DFT results

Calculations on MgCdZn2SeS3 (Cm) with DFT-PBEsol yield an electron effective mass of 0.16 mₑ.

With revPBE, we obtain for rhombohedral TiNbC2 (R-3m, no. 166) an average DOS within approximately ±0.4 eV of the Fermi level of 0.320 states/eV per atom.

Calculations on the (010) surface of Ni2GeSi (P21/m) (6.7 Å film) with PET-OMat-S (machine-learned potential) yield an E_surf of 1.5 J/m2.

With rev-vdW-DF2, we obtain for a two-dimensional structure of rhombohedral zirconium monobromide (R-3m, no. 166) (1L) (remark: doubtful) a WF of 3.7 eV.

Calculations on monoclinic YScTa2O8 (P2, no. 3) with DFT-PBEsol yield a volume per atom of 12 A^3/atom.

With DFT-PBEsol, we obtain for the (11-20) surface of rhombohedral CoMnN2 (R3m, no. 160) (film thickness 7.4 Å) (remark: doubtful) an average DOS within approximately ±0.2 eV of the Fermi level of 0.568 states/eV per atom.

With DFT-PBE, we obtain for a sheet of Pb3GeSSe2Te an average nearest-neighbour interatomic distance of 2.749 angstrom, a thickness between the outermost atoms of 3.141 angstrom, an a-axis lattice constant of 4.326 angstrom, a length of lattice vector b of 8.702 angstrom, a mean nearest-neighbour (NN) distance of lead for a coordination number of 5 of 3.064 angstrom and a mean nearest-neighbour (NN) distance of germanium for a coordination number of 5 of 2.867 angstrom.

Calculations on neutral Te_Sc in trigonal Sc2Ge2Te5 (P-3m1, no. 164) (periodic cell with 36 atoms) with rev-vdW-DF2 yield an average displacement of first-nearest-neighbor atoms away from the defect site of 0.189 angstrom and a maximum host-atom displacement Δr_max of 0.387 angstrom.

Calculations on H_N (site 4 of 4) in orthorhombic Ti3Mo5N8 (Pmm2, no. 25) (dopant: H, 12.5%) with DFT-r2SCAN yield an a-axis lattice constant of 2.861 angstrom, a length of lattice vector b of 11.17 angstrom, a c-axis lattice parameter of 4.944 angstrom, an average bond length at the dopant site (6 nearest neighbors) of 2.206 angstrom and a ΔV_atom/V_atom of -0.021 %.

With DFT-PBEsol, we obtain for the (010) surface of orthorhombic TiVO4 (Cmmm, no. 65) (film thickness 6.5 Å) a total magnetic moment per atom of 0.2 μB per atom.

Calculations on tetragonal Sr2Bi (I4/mmm, no. 139) with DFT-PBEsol yield an E_form of -0.8 eV per atom.

With DFT-PBEsol, we obtain for Sb_Ge in monoclinic ordered TiSi0.5Ge0.5 (P2/m, no. 10) ((001) biaxial strain ε_∥ = +1.5% (ordered-cell indexing), 1 of 6 sublattice sites) an average DOS within approximately ±0.4 eV of the Fermi level of 0.663 states/eV per atom.

With DFT-r2SCAN, we obtain for Ni substituting for Co in Co2Cu (P-3m1) (1 in 18) (remark: doubtful: it includes the strain energy of another functional's geometry) a substitutional energy of -0.1 eV.

Calculations on the (100) surface of orthorhombic TiRuO4 (Cmmm, no. 65) (film thickness 9.7 Å) with DFT-PBEsol (remark: doubtful) yield a maximum atom-resolved spin moment of 1.033 μ_B.

With DFT (LDA), we obtain for a two-dimensional structure of rhombohedral ordered GaTe0.5Se0.5 (R3m, no. 160) (3 monolayers) (remark: doubtful) an EA of 4.0 eV.

When SnS2 (2H polytype, hexagonal layered, P-3m1) is measured, the ionisation energy is 6.44 eV (single crystal, (001) face, 300 K, XPS valence band and secondary electron cut-off). Calculations on the (001) surface of cubic tin disulfide (Fd-3m, no. 227) (film thickness 10.5 Å) with revPBE+D3 yield an ionisation energy of 5.9 eV.